Compound & Symmetry & System & lab value & Functional & Remark & Result \\
\hline
ScP & P63/mmc, hexagonal & - & ScP (Fm-3m): volume = 18.74 Å³/atom (diffraction) & OFR2 & - & atomic volume 19.1 Å³ per atom \\
C10H4F2O2Te & Pnma & - & - & rVV10 & - & G_VRH 4.97 GPa; Hill-averaged Young's modulus 13.31 GPa; ν (Hill average) 0.340 \\
CaCo2As2 & I4/mmm & - & ordered moment = 0.37 μB (for Co, 10 K, saturation magnetisation) & AM05 & - & mean density of states in a window of roughly ±0.2 eV centred on EF 0.621 states/eV per atom; spin polarization near EF 6.63 %; maximum site-projected spin moment 0.612 Bohr magnetons \\
Hg7Cu & Fmmm & - & - & PBEsol & - & mean density of states in a window of roughly ±0.2 eV centred on EF 0.329 states/eV per atom \\
V6FeNi6 & R-3m & - & - & PBE & - & atomic volume 11.9 Å³ per atom \\
Rh5Pt3 & I-4m2, tetragonal & - & - & optPBE-vdW & - & mean density of states in a window of roughly ±0.2 eV centred on EF 1.669 states/eV per atom \\
Ni6ZnIn & P-6m2, hexagonal & spins alternating (0001) planes & - & r2SCAN & - & mean density of states in a window of roughly ±0.2 eV centred on EF 0.832 states/eV per atom; spin polarization near EF -64.21 %; maximum site-projected spin moment 0.440 Bohr magnetons; ΔE relative to the ferromagnetic (FM) start 0.00 meV per Ni atom \\
Ca3GeO5 & I4/mcm & - & - & SevenNet-0 (machine-learned potential) & without LO-TO splitting & highest-frequency Γ mode without LO–TO splitting 772 cm⁻¹ \\